Computed values

ZrTe5 (Cmcm) / r2SCAN+rVV10 / calculated band gap 0.00 eV; vs measured: band gap 0.01 eV (orthorhombic Cmcm, single crystal, 2 K, magneto-optical transmission)